First-principles data

1. MgTi2O5 (C2/c): r2SCAN50 computed largest spacing between adjacent energy levels near the Fermi level 7.896 eV, computed HOMO-LUMO gap 7.896 eV; vs expt.: MgTi2O5 (pseudobrookite, Cmcm): band gap = 3.4 eV
2. InGa3AlN5 (R3m): HSE06 computed largest spacing between adjacent energy levels near the Fermi level 2.067 eV, computed HOMO-LUMO gap 2.067 eV
3. La3YO6 (R-3): HSE06 computed largest spacing between adjacent energy levels near the Fermi level 5.383 eV, computed HOMO-LUMO gap 5.383 eV
4. Ba3SiI2 (Fddd), Ge incorporated on the Si sublattice, 1 in 4: r2SCAN computed largest spacing between adjacent energy levels near the Fermi level 0.367 eV, computed HOMO-LUMO gap 0.367 eV
5. Ga8P5As3 (P3m1), Al incorporated on the Ga sublattice (site 2 of 8), 1 in 24: HSE06 computed largest spacing between adjacent energy levels near the Fermi level 1.743 eV, computed HOMO-LUMO gap 1.743 eV
6. α-TeO2, Na incorporated on the Te sublattice, 25% Na: MS1 (remark: doubtful: a missing or small moment may come from starting with too little spin, or none) computed largest spacing between adjacent energy levels near the Fermi level 1.285 eV, computed HOMO-LUMO gap 0.000 eV; vs expt.: undoped TeO2 (P43212): band gap = 3.69 eV (powder, 295 K, diffuse reflectance)
7. Mg3Pb5S8 (Amm2), neutral Pb vacancy (site 2 of 4), 32-atom cell: r2SCAN+rVV10 computed largest spacing between adjacent energy levels near the Fermi level 1.456 eV, computed HOMO-LUMO gap 0.000 eV
8. CdI2, Hg incorporated on the Cd sublattice in a sheet, 1 in 16: HSE06 computed largest spacing between adjacent energy levels near the Fermi level 2.863 eV, computed HOMO-LUMO gap 2.863 eV
9. KNaS (P4/nmm): Hartree-Fock computed largest spacing between adjacent energy levels near the Fermi level 9.688 eV, computed HOMO-LUMO gap 9.688 eV
10. WMo3SSe7 (Pm), Fe substituting for Mo (site 1 of 3), 1 in 12: GW (G₀W₀@r2SCAN) (remark: doubtful) computed largest spacing between adjacent energy levels near the Fermi level 0.666 eV, computed HOMO-LUMO gap 0.666 eV
11. Al2BP2As (P3m1), Sn incorporated on the Al sublattice (site 4 of 4), 1 in 16: PBEsol computed largest spacing between adjacent energy levels near the Fermi level 0.442 eV, computed HOMO-LUMO gap 0.000 eV
12. tetragonal PdS, Al incorporated on the Pd sublattice (site 3 of 3), 1 in 16: r2SCAN+rVV10 computed largest spacing between adjacent energy levels near the Fermi level 0.345 eV, computed HOMO-LUMO gap 0.000 eV; vs expt.: undoped PdS (P42/m): band gap = 1.6 eV